According to HSE06, the (11-20) surface plane of AgAlSe2 (silver aluminium diselenide) (No. 166) (5.6 Å thin film) has a calculated direct band gap of 2.287 eV. When bulk AgAlSe2 (I-42d) is measured, the band gap is 2.7 eV (powder, diffuse reflectance).